Calculated properties

formula & space group & case & observed & functional & remark & result \\
\hline
LuNbSe₄ & P6̄m2 & - & - & GGA-PBE & - & N(E) within ~0.2 eV of E_F 1.059 states/eV per atom \\
SiC (silicon carbide) & P3m1 & - & SiC (51-layer polytype, R3m): volume 10.34 Å³/atom (diffraction) & GGA-PBE & - & average volume per atom 10.5 Å3/atom \\
ordered Ge₀.₇₅Si₀.₂₅ & P3̄m1 & - & - & PBE0 & - & calculated E_gap 1.47 eV \\
RbLaAu₄O₈ & I4̄ & -1.2% equibiaxial strain in (001) & - & MACE-MPA-0 (machine-learned potential) & - & average volume per atom 14.9 Å3/atom \\
CaVOF4 & Fdd2 & - & - & PBE+U & - & largest local magnetic moment (spin contribution) 1.050 μB \\
Pb₂TiSnO₆ & Fm3̄m & - & - & GGA-PBE & doubtful: the cell is unstable against strain in DFT & isotropic shear modulus μ (Hill approximation) 35.89 GPa; Young's modulus (Voigt–Reuss–Hill average) 100.1 GPa; elastic stiffness c11 262.9 GPa; elastic stiffness c12 106.8 GPa; elastic stiffness c44 20.06 GPa; Poisson's ratio (Voigt–Reuss–Hill average) 0.395 \\
delta-molybdenum mononitride & P6₃mc & +2% strain along [0001], no Poisson relaxation & - & GGA-PBE & doubtful & ΔE vs. the undeformed cell 8.559 meV per atom \\
CsTi₂P₂ & I4/mmm & - & - & PET-OMat-S (machine-learned potential) & - & average volume per atom 27.1 Å3/atom \\
V₃Ga (vanadium-gallium) & P6₃/mmc & - & - & GGA-PBE & - & net spin moment 0.31 μB per atom \\
InGa4Al3Sb8 & R3m & - & - & GGA-PBEsol & doubtful: the gap is so narrow that the bands may be crossed or inverted & calculated E_gap 0.03 eV \\
B2 cobalt aluminide & Pm3̄m & with the lattice vectors of CoFe & unstrained CoAl (B2, Pm-3m): Young's modulus 294 GPa & EAM (force field) & - & isotropic shear modulus μ (Hill approximation) 70.94 GPa; Young's modulus (Voigt–Reuss–Hill average) 195.5 GPa; elastic stiffness c11 299.3 GPa; elastic stiffness c12 249.9 GPa; elastic stiffness c44 138.7 GPa \\
Pb₄SnS₃Te₂ & I4mm & - & - & GGA-PBE & - & calculated E_g^dir 0.377 eV \\
RuCo₂PtSi₄ & R3̄m & - & - & BLYP & doubtful: it includes the strain energy of another functional's geometry & ΔE_f -0.04 eV/atom \\
GeBi₂Sb₂Te₇ & P3m1 & +1% equibiaxial strain in (0001) & - & HSE06@PBE & doubtful: the step to a band edge, which was taken from another method's bands, may not hold here & calculated E_g^dir 0.396 eV \\
RuMo3Si8 & Cmmm & on the lattice of RuCo3Si8 & - & PBE+rVV10L & - & N(E) within ~0.4 eV of E_F 0.554 states/eV per atom \\
Co3PtSi4 & R3 & - & - & GFN1-xTB (tight binding) & - & average volume per atom 12.6 Å3/atom \\